Calculated properties

| crystal | symmetry | functional | cell volume per atom [Å³/atom] | expt. |
|---|---|---|---|---|
| Ni3Sn4 | C2/m | PBEsol | 17 | volume 17.86 Å³/atom (diffraction) |
| cubic InN | - | PBE | 16 | InN (P63mc): volume 15.39 Å³/atom (diffraction) |
| Cs3Cd2PbF9 | P-3m1 | PW91 | 20 | - |
| ordered Ta$_{0.5}$Nb$_{0.5}$C | R-3m, no. 166 | PET-OMat-S (machine-learned potential) | 11 | - |
| SrFe$_{2}$As$_{2}$ | I4/mmm, no. 139 | MACE-MPA-0 (machine-learned potential) | 18 | volume 19.04 Å³/atom (diffraction) |
| TiGeSi$_{2}$N$_{4}$O$_{2}$ | P1, no. 1 | PBEsol | 14 | - |
| ε-TaN | P-62m, no. 189 | PBEsol | 11 | volume 11.34 Å³/atom (diffraction) |
| AgBiMo$_{2}$O$_{8}$ | I-4, no. 82 | MACE-MPA-0 (machine-learned potential) | 14 | - |
| SnGe7SSe5Te2 | Pm | optB88-vdW | 27 | - |
| PbCSi$_{6}$ | R3m, no. 160 | SevenNet-l3i5 (machine-learned potential) | 20 | - |
| rock-salt RbH | Fm-3m | PBE | 28 | volume 27.35 Å³/atom (298 K, diffraction) |
| BaAg$_{2}$SnSe$_{4}$ | I222, no. 23 | PBEsol | 27 | volume 27.81 Å³/atom (298 K, diffraction) |
| SrCdSi$_{3}$ | I4mm, no. 107 | PBEsol | 21 | - |
| FeB-type TiSi | - | PBEsol | 15 | - |
| Be | P63/mmc | PET-MAD-S 1.6 (machine-learned potential) | 8 | volume 8.11 Å³/atom (diffraction) |
| VMoN$_{2}$ | P-3m1, no. 164 | PBE | 9 | - |